First-principles data

AlMn₂Pt [Pmn2₁] by r²SCAN -> largest atomic moment 3.80 μB, magnetisation 0.05 T, size of the spin polarisation at Fermi level 7 %, lead of parallel spins over the best other order -194 meV per magnetic atom
CoF₄Sn [P2₁/c] by r²SCAN+U+rVV10 -> largest atomic moment 2.63 μB, magnetisation 0.00 T, lead of parallel spins over the best other order -13 meV per magnetic atom
Y2CoTi2N5 [C2/m] by r²SCAN (remark: the magnetic order is undecided) -> largest atomic moment 1.74 μB, magnetisation 0.00 T, size of the spin polarisation at Fermi level 0.00 %, lead of parallel spins over the best other order -3 meV per magnetic atom
copper oxysulfate [C2/c] by r²SCAN+U -> largest atomic moment 0.70 μB, magnetisation 0.00 T, lead of parallel spins over the best other order -12 meV per magnetic atom; vs expt.: Cu2O(SO4) (monoclinic dolerophanite, C2/m): ordered moment 0.86 μB (for Cu, 1.5 K, neutron powder diffraction); CuS0.5O2.5 (alloy, C2/m): saturation moment per atom 0.0575 μB (along b, 1.5 K, neutron diffraction)
Cu₅MgO₈ [I4̄m2] by r²SCAN+U -> largest atomic moment 0.99 μB, magnetisation 0.00 T
Al₃C₃Fe [R3m] by r²SCAN -> largest atomic moment 2.76 μB, magnetisation 0.00 T, lead of parallel spins over the best other order -400 meV per magnetic atom
Mn2TiO5 [Cc] by r²SCAN+U -> largest atomic moment 3.40 μB, magnetisation 1.11 T, lead of parallel spins over the best other order 6 meV per magnetic atom
Fe3Ga5O12 [P-3m1] by r²SCAN -> largest atomic moment 3.97 μB, magnetisation 0.00 T, lead of parallel spins over the best other order -282 meV per magnetic atom